compound	space group	functional	calculated VBM–CBM gap [eV]	measured
LiCu3TiSe4	P-43m	r2SCAN+rVV10	1.46	band gap = 1.86 eV (powder, diffuse reflectance)
Zn3Sn4VP16O48	P2	HSE06	3.60	-
Ag2 Ba1 S4 Si1	I222	an optimally tuned hybrid with spin-orbit coupling	2.48	Ag2 Ba1 S4 Si1 (I-42m): band gap = 2.32 eV (powder, diffuse reflectance)
Fe10 O29 Sr10	Pmmm	HSE06	0.00	-